crystal; symmetry; case; theory; remark; result; lab value
β′-ZnAu; -; -; WC; -; "mean density of states in a window of roughly ±0.2 eV centred on EF 0.233 states/eV per atom; avg. Fermi velocity vF 15.24 10⁵ m/s; Drude plasma energy ħω_p averaged over directions 9.491 eV; product of resistivity and electron mean free path, averaged over directions 8.155 10⁻¹⁶ Ω m²"; -
rock-salt hafnium carbide; -; -; DFT (LDA); -; "mean density of states in a window of roughly ±0.2 eV centred on EF 0.146 states/eV per atom; Drude plasma energy ħω_p averaged over directions 3.502 eV; product of resistivity and electron mean free path, averaged over directions 27.36 10⁻¹⁶ Ω m²"; -
Al3Cu; R-3m, rhombohedral; -; DFT-PBEsol; -; "mean density of states in a window of roughly ±0.2 eV centred on EF 0.336 states/eV per atom; avg. Fermi velocity vF 11.18 10⁵ m/s; G_Hill 38.94 GPa; VRH-averaged elastic modulus E 103.1 GPa; elastic stiffness coefficient c11 132.8 GPa; elastic stiffness coefficient c12 62.69 GPa"; -
ω-titanium; -; +0.5% uniaxial strain along [1-100]; DFT-r2SCAN; -; "mean density of states in a window of roughly ±0.2 eV centred on EF 0.792 states/eV per atom; avg. Fermi velocity vF 2.185 10⁵ m/s; Drude plasma energy ħω_p averaged over directions 2.684 eV; product of resistivity and electron mean free path, averaged over directions 19.95 10⁻¹⁶ Ω m²; energy difference ΔE with respect to the unstrained lattice 0.219 meV/atom; tension-positive uniaxial stress 0.877 GPa"; unstrained Ti (P63/mmc): plasma energy = 2.52 eV (Drude fit by eye to infrared optical constants)
Al2SrSi2; P-3m1, trigonal; -; DFT-PBE; -; mean density of states in a window of roughly ±0.2 eV centred on EF 0.131 states/eV per atom; -
hcp rhenium; -; -; DFT-r2SCAN; -; "mean density of states in a window of roughly ±0.2 eV centred on EF 0.743 states/eV per atom; Drude plasma energy ħω_p averaged over directions 7.658 eV; intraband plasma frequency ωp (E ∥ ab) 6.992 eV; c-axis Drude plasma frequency 8.841 eV; product of resistivity and electron mean free path, averaged over directions 6.092 10⁻¹⁶ Ω m²; ρ0λ within the basal plane 7.306 10⁻¹⁶ Ω m²"; -
AuGa2; Fm-3m; +3% biaxial strain in the (001) plane; DFT-PBEsol; -; "mean density of states in a window of roughly ±0.2 eV centred on EF 0.318 states/eV per atom; avg. Fermi velocity vF 10.94 10⁵ m/s; Drude plasma energy ħω_p averaged over directions 7.680 eV; intraband plasma frequency ωp (E ∥ ab) 7.951 eV; c-axis Drude plasma frequency 7.108 eV; product of resistivity and electron mean free path, averaged over directions 10.24 10⁻¹⁶ Ω m²"; -
AlCu2Co; P4/mmm, tetragonal; -; DFT (LDA); doubtful; mean density of states in a window of roughly ±0.2 eV centred on EF 0.450 states/eV per atom; -
AlB2-type VB2; P6/mmm; at 15 GPa; DFT-PBEsol; -; "mean density of states in a window of roughly ±0.2 eV centred on EF 0.364 states/eV per atom; avg. Fermi velocity vF 5.331 10⁵ m/s; Drude plasma energy ħω_p averaged over directions 6.439 eV; intraband plasma frequency ωp (E ∥ ab) 6.151 eV; c-axis Drude plasma frequency 6.980 eV; product of resistivity and electron mean free path, averaged over directions 6.874 10⁻¹⁶ Ω m²"; -
Mo2AsN; P-6m2, hexagonal; -; PBEsol+SOC; -; "mean density of states in a window of roughly ±0.2 eV centred on EF 0.543 states/eV per atom; avg. Fermi velocity vF 4.545 10⁵ m/s"; -
AlTi3C; Pm-3m, cubic; -2.25% biaxial strain in the (001) plane, other dimensions held; DFT-PBE; -; mean density of states in a window of roughly ±0.2 eV centred on EF 0.582 states/eV per atom; -
rutile osmium dioxide; -; at 7.5 GPa; DFT-PBEsol; -; "mean density of states in a window of roughly ±0.2 eV centred on EF 0.454 states/eV per atom; G_Hill 80.43 GPa; VRH-averaged elastic modulus E 224.1 GPa; elastic stiffness coefficient c11 355.7 GPa; elastic stiffness coefficient c12 344.1 GPa; elastic stiffness coefficient c13 270.6 GPa"; -